| crystal | space group | case | method | computed bandgap [eV] | lab value |
|---|---|---|---|---|---|
| Zn2HfO4 | Imma | - | WC | 2.04 | - |
| tetragonal AgO₄ScSr₂ | P4/mmm, No. 123 | in the unit cell of Ba₂ScAgO₄ | HSE | 3.26 | - |
| rhombohedral MoO₁₂Y₆ | R3̄, No. 148 | [112̄0] axis strained uniaxially by +3% | r²SCAN | 2.64 | - |
| rhombohedral ordered In₀.₅Al₀.₅Sb | R3m, No. 160 | in the unit cell of InGaSb₂ | HSE | 1.04 | - |
| SiP | R-3m | at 3 GPa | evGW@r²SCAN | 0.59 | SiP (Cmc21) at ambient pressure: band gap 1.71 eV |
| cubic CsHPd₂ | Fd3̄m, No. 227 | - | HSE | 1.74 | - |
| orthorhombic Br₂ILa | Cmc2₁, No. 36 | [100] axis strained uniaxially by -1% | HISS | 3.94 | - |
| monoclinic HgMg₅O₆ | C2/m, No. 12 | - | HSE | 3.06 | - |
| orthorhombic Ga₆InP₇ | Imm2, No. 44 | - | B1WC | 2.24 | - |
| rhombohedral Ir₄Ni | R3̄m, No. 166 | -3% (0001) biaxial strain | HSE | 0.00 | - |
| orthorhombic CaO₃ | Aea2, No. 41 | - | mBJ | 5.18 | - |
| ZrTi4VN6 | R3 | - | PBEsol+DMFT | 0.00 | - |
| Tl2CdSnTe4 | I-42m | - | PBE0-1/3+SOC | 1.12 | - |
| RbCN | Pmmn | on the lattice of KCN | M06-HF | 12.88 | - |
| Cd5HgZn2S8 | P3m1 | on the lattice of Cd5HgZn2Se8 | HSE | 1.45 | - |
| tetragonal HfLiZnZr | P4mm, No. 99 | - | GGA-PBEsol | 0.00 | - |